First-principles data

When CuScP2Se6 (P31c) is calculated with PBE, the volume is 28.0 Å³ per atom.
When KNdRu4P4 (C2/m) is calculated with PBEsol, the volume is 17.1 Å³ per atom.
We ran r2SCAN on KScW2O8 (C2/m) and found that its volume is 12.3 Å³ per atom.
We ran r²SCAN+rVV10 on CoMnPN3 (P21) and found that its formation energy is -0.51 eV per atom.
We ran r²SCAN+U on Ba3CoFeO7 (Cm) and found that its net magnetic moment is 0.00 μB per atom.
We ran r²SCAN+rVV10 on wurtzite-derived BeCN₂ and found that its net magnetic moment is 0.00 μB per atom.
When HoScO₂Br₂ (Amm2, No. 38) is calculated with r²SCAN+rVV10, the formation energy is -3.17 eV per atom.
When LiCr₂O₄ (Pmn2₁, No. 31) is calculated with r²SCAN+U, the volume is 9.5 Å³ per atom.
We ran r²SCAN+rVV10 on EuSiF₆ (R-3, No. 148) and found that its density is 4.73 g/cm³, its energy above competing phases is 50 meV/atom and its cohesive energy is 5.32 eV/atom.
When Cs₂TiS₃ (Cmcm, No. 63) is calculated with r²SCANh, the calculated least direct gap is 2.25 eV, the density is 3.61 g/cm³ and the energy above competing phases is -71 meV/atom.
When natisite-type Li₂VSiO₅ is calculated with PBEsol, the largest atomic moment is 0.66 μB, the magnetisation is 0.00 T and the lead of parallel spins over the best other order is -2 meV per magnetic atom. Measurements on it find an ordered moment of 0.63 μB (for V, 1.44 K, neutron powder diffraction).
When rutile NbO₂ (P4₂/mnm, No. 136) is calculated with PBE, the density is 5.77 g/cm³, the energy above competing phases is 33 meV/atom, the cohesive energy is 6.92 eV/atom and the states at Fermi level is 0.53 per eV per atom. In the lab, NbO2 (P42/mnm) shows a density of 5.9 g/cm³ (rutile type). In the lab, NbO2 (tetragonal, I41/a) shows a cohesive energy of 6.9272 eV per atom (0 K).